PBE+D3(BJ) gives C substituting for N (next to 4 Ga) in trigonal ordered In$_{0.5}$Ga$_{0.5}$N [P3m1] (6.25% C-doped, at a (0001) biaxial strain of +2.4% (ordered structure's axes)) a calculated maximum gap around the Fermi energy of 0.297 eV and a calculated highest occupied to lowest unoccupied eigenvalue gap of 0.000 eV. When In0.5Ga0.5N (alloy, wurtzite, P63mc) is measured, the band gap is 1.75 eV (film, 295 K, optical absorption).
DFT (PBEsol) gives neutral H at an interstitial site in hexagonal ordered Ge$_{1.5}$Si$_{1.5}$N$_{4}$ [P-6] (28-site supercell) a calculated maximum gap around the Fermi energy of 3.215 eV and a calculated highest occupied to lowest unoccupied eigenvalue gap of 0.000 eV.
DFT (PBE) gives a neutral O vacancy in rhombohedral RbO$_{3}$Cl [R3m] (35-site supercell) a calculated maximum gap around the Fermi energy of 3.385 eV and a calculated highest occupied to lowest unoccupied eigenvalue gap of 3.385 eV.
r2SCAN meta-GGA gives trigonal ordered Hg$_{0.25}$Mg$_{0.75}$S$_{0.5}$Se$_{0.5}$ [P3m1] a calculated maximum gap around the Fermi energy of 1.540 eV and a calculated highest occupied to lowest unoccupied eigenvalue gap of 1.540 eV.
r2SCAN meta-GGA predicts that Ta substituting for Mo in Na2MoO4 [Fd-3m] (1 in 4) has a calculated maximum gap around the Fermi energy of 4.451 eV and a calculated highest occupied to lowest unoccupied eigenvalue gap of 0.000 eV. As measured, undoped Na2MoO4 (Fd-3m) has an optical gap of 4.57 eV (absorption edge from [F(R)hv]^2 plot, UV-Vis diffuse reflectance).
B3LYP gives In substituting for Ti in cubic SrTiO3 [Pm-3m] (25% In) a calculated maximum gap around the Fermi energy of 3.679 eV, a calculated highest occupied to lowest unoccupied eigenvalue gap of 0.000 eV and a largest atomic spin magnetic moment of 0.097 μ_B. In experiments on undoped SrTiO3 (perovskite, Pm-3m), the band gap is 3.25 eV (indirect).
SCAN predicts that a neutral As vacancy (site 2 of 7) in triclinic In$_{6}$AlAs$_{7}$ [P1] (28-site supercell) has a calculated maximum gap around the Fermi energy of 0.277 eV and a calculated highest occupied to lowest unoccupied eigenvalue gap of 0.000 eV.
DFT (PBEsol) predicts that beta-Si3N4 [P63/m] has a calculated maximum gap around the Fermi energy of 3.960 eV and a calculated highest occupied to lowest unoccupied eigenvalue gap of 3.960 eV. In experiments on Si3N4 (amorphous), the band gap is 5.0 eV (stoichiometric).
DFT (PBEsol) predicts that CaZnF4 [C2/c] (remark: doubtful: it relaxed to a cell whose proportions differ from the given one's by over 8%) has a calculated maximum gap around the Fermi energy of 5.234 eV and a calculated highest occupied to lowest unoccupied eigenvalue gap of 5.234 eV.
DFT (PBE) gives Se substituting for Br in tetragonal CsBr [I4/mmm] (1-in-16 doping, with -1.5% equibiaxial strain parallel to (001)) a calculated maximum gap around the Fermi energy of 3.217 eV and a calculated highest occupied to lowest unoccupied eigenvalue gap of 0.000 eV. In the lab, undoped CsBr (Pm-3m) shows a band gap of 7.5 eV (mean value).
DFT (PBEsol) predicts that Cd4SSe2Te [Pm] has a calculated maximum gap around the Fermi energy of 0.352 eV and a calculated highest occupied to lowest unoccupied eigenvalue gap of 0.352 eV.
HSE06@PBE gives a neutral S vacancy (next to 3 Cd and 1 Hg) in Cd2HgS2Se [Cm] (36-atom cell) a calculated maximum gap around the Fermi energy of 1.939 eV and a calculated highest occupied to lowest unoccupied eigenvalue gap of 1.939 eV.
PBE+D3(BJ) gives P substituting for O (next to 6 Mg) in tetragonal ordered Mg$_{0.75}$Cd$_{0.125}$Zn$_{0.125}$O [P4/mmm] (substitution level 1/16) (remark: doubtful: the moment doesn't fit the electron count, so bands are partly filled on this k-mesh) a calculated maximum gap around the Fermi energy of 1.160 eV and a calculated highest occupied to lowest unoccupied eigenvalue gap of 0.000 eV.
r2SCAN meta-GGA gives orthorhombic ordered Ge$_{0.5}$Si$_{0.5}$C [Amm2] a calculated maximum gap around the Fermi energy of 1.770 eV and a calculated highest occupied to lowest unoccupied eigenvalue gap of 1.770 eV.
DFT (PBE) gives In substituting for Mo (next to 4 S and 2 Se) in a sheet of ordered MoSe$_{0.5}$S$_{1.5}$ (dopant: In, 25%) a calculated maximum gap around the Fermi energy of 0.603 eV and a calculated highest occupied to lowest unoccupied eigenvalue gap of 0.000 eV.
DFT-LDA predicts that I substituting for Cl in matlockite-type BaFCl [P4/nmm] (substitution level 1/8) has a calculated maximum gap around the Fermi energy of 4.705 eV and a calculated highest occupied to lowest unoccupied eigenvalue gap of 4.705 eV.